First-principles data

InPbClI2 in Cmcm, sheet, 1 layer by hybrid DFT (HSE06) -> calculated band gap 2.87 eV
strontium arsenide (Sr3As2) in Immm, no. 71, (010) facet, slab thickness = 11.9 Å by HISS+SOC -> calculated band gap 0.86 eV
LaCuIn3 in I4mm, no. 107 by WC -> calculated band gap 0.00 eV
InAlSe2 in Cc, (010) surface, 4.3 Å film by HISS -> calculated band gap 2.43 eV
indium sulfide (In2S3) in Pbam, no. 55, ultrathin sheet, 2-layer by HISS -> calculated band gap 2.89 eV; vs observed: bulk In2S3 (I41/amd): band gap 2.12 eV (powder, optical characterisation)
Ti3Ta2NbGeSi2 in Amm2, no. 38 by HISS+SOC -> calculated band gap 0.00 eV
RhAu8 in I4/mmm, no. 139, (110) facet, slab thickness = 12.1 Å by hybrid DFT (HSE06) -> calculated band gap 0.00 eV
CdHg2SeTe2 in Imm2, no. 44, (100) facet, slab thickness = 9.0 Å by HISS+SOC -> calculated band gap 1.43 eV
Sc6MnGa5 in Immm, (001) surface, 6.9 Å film by HISS -> calculated band gap 0.00 eV
YBi2Cu3O6 in C2/m by hybrid DFT (HSE06) -> calculated band gap 2.86 eV
Li2PtBr6 in P-31m, no. 162, ultrathin sheet, 2-layer by HSE12s -> calculated band gap 3.13 eV
ScZrTe in P4/nmm, no. 129, (101) facet, slab thickness = 10.9 Å by hybrid DFT (HSE06) -> calculated band gap 0.00 eV
TiRhCoZn in F-43m by DFT (r2SCAN) -> calculated band gap 0.00 eV
FeRh2Al3 in P4/mmm, no. 123 by hybrid DFT (HSE06) -> calculated band gap 0.00 eV
Na4OI2 in I4/mmm, no. 139 by r2SCAN+D4 -> calculated band gap 3.05 eV
Ti3Ru3Ir2PtSn3 in Imm2, no. 44 by r2SCAN+D3(BJ)-ATM -> calculated band gap 0.00 eV
WMoCr in P4/nmm, (100) surface, 6.1 Å film by hybrid DFT (HSE06) -> calculated band gap 0.00 eV
Hf2Ni2AlSb in I-42d by EV93 -> calculated band gap 0.51 eV
Y4N2Te3 in C2/m, no. 12, (010) facet, slab thickness = 6.1 Å by HSEsol -> calculated band gap 1.23 eV
Ba2LaAg6, slab cut parallel to the (10-10) plane, ~7 Å thick ({11-20} of the parent hexagonal lattice), outermost Ag replaced by Hg by HISS -> calculated band gap 0.00 eV
Sc4FeCo3 in I4/mmm, no. 139 by DFT-PBEsol -> calculated band gap 0.00 eV
NbV6Mo2 in C2/m, no. 12, (001) facet, slab thickness = 8.7 Å by hybrid DFT (HSE06) -> calculated band gap 0.00 eV
Ge3SeTe2 in P3m1, no. 156, (11-20) facet, slab thickness = 10.2 Å by BEEF-vdW -> calculated band gap 0.76 eV
AgCdGaTe3 in Cm, (010) surface, 8.9 Å film by DFT-PBEsol -> calculated band gap 1.32 eV